We ran BLYP on half-Heusler ErPdBi (remark: 4f levels left out) and found that its computed energy gap is 0.00 eV.
When CaNb2O6 (Pbcn) is calculated with PBE0, the computed energy gap is 6.25 eV.
When α-beryllium dichloride (Ibam) is calculated with B3LYP (remark: it relaxed far from the starting structure), the computed energy gap is 7.94 eV.
When rock-salt lanthanum mononitride (Fm-3m) is calculated with PBE0, the computed energy gap is 1.42 eV.
We ran DD-r²SCANH with spin-orbit coupling on K2Te (dipotassium telluride) (Fm-3m) (lattice parameters and atomic positions from r2SCAN+rVV10) and found that its computed energy gap is 3.90 eV.
When PrLuSe3 (Cmcm) (lattice parameters and atomic positions from r2SCAN+rVV10) is calculated with HSE06 hybrid DFT (remark: 4f levels left out), the computed energy gap is 1.08 eV. Experiment gives PrLuSe3 (Cmcm) an optical gap of 1.56 eV (at an unstated temperature, by diffuse reflectance).
When Na2CdGe2S6 (Cc) (r2SCAN-optimized structure) is calculated with QSGW, the computed energy gap is 4.67 eV.
We ran r²SCAN0 on cadmoselite (cadmium(II) selenide) and found that its computed energy gap is 2.47 eV. Measurements on CdSe (P63mc) find a band gap of 1.74 eV (hexagonal).
We ran r²SCAN0 on AuI (aurous iodide) (P4_2/ncm) and found that its computed energy gap is 3.97 eV.
When Li2In2GeS6 (Cc) is calculated with rVV10, the computed energy gap is 1.73 eV. Measurements on it find a band gap of 3.45 eV (powder).
We ran DD-r²SCANH with spin-orbit coupling on AgAlTe2 (I-42d) (on the r2SCAN+rVV10 structure) and found that its computed energy gap is 2.24 eV. Experiment gives it a band gap of 2.35 eV.
We ran LC-ωPBE on Rb5Li6B11O22 (C2) (r2SCAN-optimized structure) and found that its computed energy gap is 11.65 eV.
We ran DD-RSH-CAM on TbScO3 (Pnma) (on the r2SCAN structure) (remark: 4f levels left out) and found that its computed energy gap is 7.76 eV. In the lab, TbScO3 (Pnma) shows a band gap of 5.61 eV (film, ellipsometry).
We ran HSE06 hybrid DFT on LiCrGe2O6 (P2_1/c) and found that its computed energy gap is 4.61 eV.
We ran DFT (PBEsol) on rutile-type nickelous fluoride and found that its computed energy gap is 1.11 eV. When NiF2 (P42/mnm) is measured, the band gap is 9.0 eV.
We ran r²SCANh on Sm2Mn3Sb4S12 (C2/m) (r2SCAN-optimized structure) (remark: 4f levels left out) and found that its computed energy gap is 1.71 eV. Experimentally, Sm2Mn3Sb4S12 (C2/m) has an optical gap of 1.5 eV.
We ran DD-r²SCANH with spin-orbit coupling on CsBiGeS4 (P2_1/c) (lattice parameters and atomic positions from r2SCAN+rVV10) and found that its computed energy gap is 2.62 eV. When CsBiGeS4 (monoclinic) is measured, the band gap is 2.28 eV.
We ran r²SCANh on La4Cu6MnS10 (P-1) and found that its computed energy gap is 2.44 eV.
We ran HSEsol on Ba3V4O13 (C2/c) and found that its computed energy gap is 4.71 eV.
We ran HSE06 hybrid DFT on Tl2TeI6 (P2_1/c) (lattice parameters and atomic positions from r2SCAN+rVV10) and found that its computed energy gap is 2.06 eV. When Tl2TeI6 (P21/c) is measured, the optical gap is 1.47 eV (optical).
When BiTeCl (bismuth tellurium chloride) (P6_3mc) (lattice parameters and atomic positions from r2SCAN+rVV10) is calculated with HSE06 hybrid DFT, the computed energy gap is 1.80 eV. Measurements on it find a band gap of 0.77 eV (an absorption edge that doping may raise slightly, at 5 K, by infrared transmission, on thin flakes).
We ran HISS on carlinite (dithallium sulfide) (lattice parameters and atomic positions from r2SCAN+rVV10) and found that its computed energy gap is 1.44 eV. When it is measured, the band gap is 1.12 eV (anti-CdI2-type superstructure, optical absorption).
When orthorhombic BeSiN2 (Pna21) is calculated with OFR2, the computed energy gap is 5.22 eV.
We ran G₀W₀@r²SCAN on demicheleite-(Cl) (bismuth thiochloride) (lattice parameters and atomic positions from r2SCAN+rVV10) and found that its computed energy gap is 2.83 eV. When BiSCl (Pnma) is measured, the band gap is 1.9 eV (powder).